Computed values

[HSE06] YO2 (Immm), on the lattice of LaO2: calculated band gap = 4.7 eV
[r²SCAN+D3(BJ)] monoclinic BiSb₃Se₆ (Pm): calculated band gap = 0.3 eV
[PBEsol] CaAgI5Br (P1), on the lattice of SrAgI5Br: calculated band gap = 0.0 eV
[r²SCAN+SOC] hexagonal IrB₂ (iridium boride) (P6₃/mmc): calculated band gap = 0.0 eV
[PBE0+SOC] rhombohedral ordered Cd₀.₇₅Zn₀.₂₅S (R3m): calculated band gap = 2.9 eV
[r²SCAN+D3(BJ)-ATM+SOC] zircon-type LuVO₄ (I4₁/amd), +2.4% uniaxial strain along [001]: calculated band gap = 3.3 eV [expt.: LuVO4 (I41/amd): optical gap 3.76 eV (at an unstated temperature, by optical absorption, on a single crystal)]
[r²SCAN+rVV10] tetragonal Ag₂Cu₂TiTe₄ (silver copper titanium telluride) (I4̄2m), -0.75% biaxial strain in the (001) plane: calculated band gap = 1.1 eV
[HSE06] cubic GeP₂ (Pa3̄), at 8 GPa: calculated band gap = 0.0 eV
[LDA] trigonal Nb₂SnS₂Se₄ (P3m1): calculated band gap = 0.0 eV
[vdW-DF-cx] AlGaS2F2 (Pm): calculated band gap = 3.6 eV
[N12-SX] Na2TlInBr4 (P2/m): calculated band gap = 3.4 eV
[optB86b-vdW] trigonal MoPt₂Au₂ intermetallic (P3̄m1): calculated band gap = 0.0 eV
[HSE06] tetragonal Sc₂CrAuC (scandium chromium gold carbide) (P4/mmm), at 4 GPa: calculated band gap = 0.0 eV
[AM05] cubic Ca₂AuCu intermetallic (Fm3̄m): calculated band gap = 0.0 eV
[TASK] orthorhombic ordered K₀.₅Rb₁.₅PdH₂ (Amm2), -1.6% uniaxial strain along [010]: calculated band gap = 2.3 eV
[rVV10] trigonal ordered HgSi₀.₂₅Ge₀.₇₅Te (P3m1): calculated band gap = 0.0 eV
[PBEsol] monoclinic In₆P₃Sb₂As (C2/m): calculated band gap = 0.0 eV
[HSE06] monoclinic ordered CaHf₀.₅Ti₀.₅Sb₂ (P2/m): calculated band gap = 0.0 eV
[PBEsol] orthorhombic Mg₂BeSTe₂ (Imm2): calculated band gap = 1.6 eV
[HSE06] rhombohedral ordered Ga₀.₅Al₀.₅N (R3̄m), +3% shear strain between [0001] and [1-100]: calculated band gap = 3.5 eV
[SOGGA11-X] monoclinic PbHfO₃ (lead hafnium oxide) (C2/m): calculated band gap = 4.9 eV [expt.: PbHfO3 (perovskite, Pbam): band gap 3.4 eV (optical measurement)]
[HSE06] Cd3Hg3Se2Te4 (Cm), +2.4% uniaxial strain along [010], other dimensions held: calculated band gap = 0.6 eV
[HSE06] BeSnAs2 (I-42d), on the lattice of BeSnP2: calculated band gap = 1.2 eV
[PBEsol] MgZrCu4 (F-43m): calculated band gap = 0.0 eV